Computed values

1. CaAu [Cmcm]: PBEsol (remark: without LO-TO splitting) maximum zone-center phonon frequency (no LO-TO splitting) 193 cm⁻¹
2. Ti4Pt [R-3m, no. 166], at the lattice parameters of V4Pt: PET-OMat-S (machine-learned potential) (remark: without LO-TO splitting) maximum zone-center phonon frequency (no LO-TO splitting) 322 cm⁻¹
3. Ca4Zr3O10 [I4/mmm, no. 139]: r²SCAN lowest Γ-point phonon frequency excluding acoustic modes (imaginary reported as negative) -166.4 cm⁻¹
4. Ca2CrSbO6 [C2/m, no. 12]: r²SCAN magnetic moment per atom 0.3 Bohr magnetons per atom; vs lab value: Ca2CrSbO6 (P21/c): saturation moment per atom = 0.236 μB (powder, 5 K, magnetometry)
5. Li2CdSnS4 [I-42m, no. 121], +3% (001) biaxial strain: AM05 computed VBM–CBM gap 1.7 eV; vs lab value: unstrained Li2CdSnS4 (orthorhombic, Pmn21): band gap = 3.26 eV
6. Cs2KIrO6 [Fm-3m, no. 225]: TASK electron effective mass 1.75 mₑ
7. Al3InAsBi3 [Pmm2, no. 25]: r²SCAN cell volume per atom 31 Å^3/atom
8. PtCo4Pd [P2/m, no. 10], at the lattice parameters of MnCo4Pd: N12 computed VBM–CBM gap 0.0 eV